First-principles data

Q: What does HSE06@PBE give for InGa5P2As4 (space group R3, rhombohedral)?
A: The calculated lowest direct bandgap is 1.205 eV.

Task: estimate the CHGNet 0.3.0 (machine-learned potential) result for Pb2NbZrO6 (lead niobium zirconium oxide) (space group P4/mmm, tetragonal) (+2% biaxial strain in the (001) plane).
Answer: volume 14.8 Å³ per atom

In the lab, PtCo (L1_0, P4/mmm) shows a saturation moment per atom of 0.95 μB (sample only partially ordered, neutron diffraction).
Task: estimate the PBE result for Bh-ordered PtCo.
Answer: net magnetization 1.10 μ_B/atom

In experiments on Cu (Fm-3m), the volume is 11.50 Å³/atom (diffraction).
Task: estimate the PBEsol result for Cu (space group Im-3m, cubic).
Answer: volume 11.3 Å³ per atom

Task: estimate the PET-OMAD-S (machine-learned potential) result for Na2CuCl3 (sodium copper chloride) (space group P-3m1, trigonal) (remark: without LO-TO splitting).
Answer: highest-frequency Γ mode without LO–TO splitting 255 1/cm

Q: What does PBEsol give for Cs4SnS4 (cesium tin sulfide) (space group P-43m, cubic) (+3.6% biaxial strain in the (001) plane)?
A: The calculated density is 3.699 g/cm^3, the avg. NN distance rNN is 2.888 Å, the smallest first-neighbour distance of cesium is 3.475 Å, the d_max from Cs to its first coordination shell is 3.825 Å and the lattice strain Δd/d0 of the (001) planes is -1.957 %.

Task: estimate the PBEsol result for Ta2WMo2 intermetallic (space group Fmmm, orthorhombic) (-0.8% uniaxial strain along [001]).
Answer: volume 16.2 Å³ per atom

Q: What does MACE-MPA-0 (machine-learned potential) give for HgPbSTe (space group P3m1)?
A: The lowest optical phonon frequency at Γ (imaginary shown as negative) is 29.75 1/cm.

Q: What does PBE+D3(BJ) give for Mg4Ge2SnSiN8 (space group P1, triclinic)?
A: The calculated bandgap energy is 2.52 eV.

Task: estimate the GFN1-xTB (tight binding) result for CoNb3S6 (space group P6322) (+3% biaxial strain in the (0001) plane).
Answer: volume 15.8 Å³ per atom

Task: estimate the PBE result for PbCa2F6 (lead calcium fluoride) (space group P-3m1, trigonal).
Answer: volume 15.4 Å³ per atom

Q: What does HSE06 give for BaLaScO4 (barium lanthanum scandium oxide) (space group I4mm, tetragonal)?
A: The calculated lowest direct bandgap is 4.598 eV.

In the lab, unstrained CoFe (Pm-3m) shows an ordered moment of 2.8 μB (for Fe, ordered alloy, approximate, neutron diffraction and magnetization).
Q: What does r2SCAN give for B2 CoFe (space group Pm-3m) (-3% uniaxial strain along [110])?
A: The near-Fermi-level density of states (DOS, window half-width ≈ 0.2 eV) is 0.379 states/eV per atom, the Fermi velocity averaged over the Fermi surface is 5.658 10⁵ m/s, the spin polarisation of the electronic states near the Fermi level is -27.12 %, the largest local magnetic moment (spin contribution) is 3.021 Bohr magnetons, the strain-induced change in total energy is 10.08 meV/atom and the uniaxial stress (tension positive) is -9.351 GPa.

Q: What does HSEsol give for InAlNSb (space group Pmm2, orthorhombic)?
A: The calculated bandgap energy is 0.00 eV.

Q: What does PBEsol give for CdCaS2O8 (space group Amm2, orthorhombic) (+2.4% uniaxial strain along [100])?
A: The calculated bandgap energy is 3.33 eV.

Task: estimate the PET-OMAD-S+D3(BJ) (machine-learned potential) result for orthorhombic GaLiS2.
Answer: formation energy -1.13 eV/atom

Q: What does LDA+U give for TaSbO5 (space group I4mm, tetragonal)?
A: The volume is 18.3 Å³ per atom.

Task: estimate the r2SCAN result for In2AlN3 (indium aluminum nitride) (space group P-3m1, trigonal) (at 8 GPa).
Answer: unit-cell parameter a 3.113 Å, c-axis length 7.719 Å, calculated density 7.656 g/cm^3 and avg. NN distance rNN 2.178 Å

In experiments on unstrained InGaO3 (P63/mmc), the volume is 11.42 Å³/atom (diffraction).
Task: estimate the r2SCAN result for InGaO3 (indium gallium oxide) (space group R-3, rhombohedral) (+1% biaxial strain in the (0001) plane).
Answer: volume 11.3 Å³ per atom

In the lab, NaCl (Fm-3m) shows a formation enthalpy of -411 kJ/mol (298 K, thermochemical table).
Q: What does SevenNet-0 (machine-learned potential) give for rock salt NaCl (space group Fm-3m, cubic)?
A: The formation energy is -1.88 eV/atom.

Q: What does rev-vdW-DF2 give for MoSeTe (space group Amm2)?
A: The configurational energy (Pm ordering taken as zero) is 7.338 meV/atom.

Task: estimate the PBE result for NaZnP (sodium zinc phosphide) (space group P4/nmm, tetragonal) (-1.5% uniaxial strain along [001]).
Answer: uniaxial stress (tension positive) -0.996 GPa

Q: What does PET-MAD-S 1.6 (machine-learned potential) give for SiIn (space group P63mc, hexagonal)?
A: The formation energy is 0.47 eV/atom.

Q: What does GFN1-xTB (tight binding) give for Ga3PAs2 (space group Cm) (+2% uniaxial strain along [010])?
A: The lowest optical phonon frequency at Γ (imaginary shown as negative) is 54.37 1/cm.